Calculated properties

According to r²SCAN, N2NbV [#25] (SL with (m, n) = (1, 1)) has a computed band gap of 0.00 eV.
At the r2SCAN+D3(BJ)-ATM level, YLaPdCu [F-43m] (on the lattice of YScPdCu) shows a density of states within about 0.2 eV of the Fermi level of 0.686 states/eV per atom and a mean Fermi velocity of 4.555 10⁵ m/s.
At the AM05 level, CaCdSe5Zn3 [#44] shows a computed band gap of 1.37 eV.
According to r²SCAN, O6Pb2Sn [#12] has a formation energy of -1.21 eV/atom.
At the GGA-PBEsol level, In2AlNAs2 [P3m1] shows a volume of 21.8 Å³/atom.
According to DFT-LDA, AuBa4C2NaO10 [#121] (under an applied pressure of 12 GPa) has a volume of 12.9 Å³/atom.
At the PBEsol+DMFT level, HfV2SSe5 [P3m1] shows a computed band gap of 0.00 eV.
According to HSE, tetragonal platinum(II) sulfide (-1.6% (110) biaxial strain) has a computed band gap of 1.78 eV. As measured, unstrained PtS (P42/mmc) has an optical gap of 0.8 eV (300 K, direct).
According to PET-MAD-S 1.6 (machine-learned potential), O3PbTa [#221] (remark: without LO-TO splitting) has a highest zone-center phonon of 529 cm-1.
At the PET-OMAD-S (machine-learned potential) level, Al2C3GaZr6 [#12] (ε_biax = -3% in the (001) plane, all other strains zero) shows an energy relative to the unstrained cell of 29.46 meV/atom and a mean in-plane stress, positive in tension of -9.981 GPa.
According to r²SCAN, Br6CsHgIn [#149] (remark: doubtful) has a hole mass (harmonic mean over directions) of 3.665 m_e.
At the HSE level, CrWMo2Pt8 [I4/mmm] shows a magnetic moment of 0.06 μB/atom.
According to GGA-PBEsol, Ge2HgPdY [#119] has a formation energy of -0.53 eV/atom.
At the GGA-PBEsol level, MgSc2CAs [P4/mmm] shows a bulk modulus of 102 GPa.
At the DD-r2SCANH level, BPSi2 [#122] (under an applied pressure of 2 GPa) shows a computed smallest direct gap of 0.961 eV.
According to HSE, rutile SnO2 [P42/mnm] (+1.5% biaxial strain in the (100) plane) has a volume of 12.1 Å³/atom. In the lab, unstrained SnO2 (P42/mnm) shows a volume of 11.91 Å³/atom (diffraction).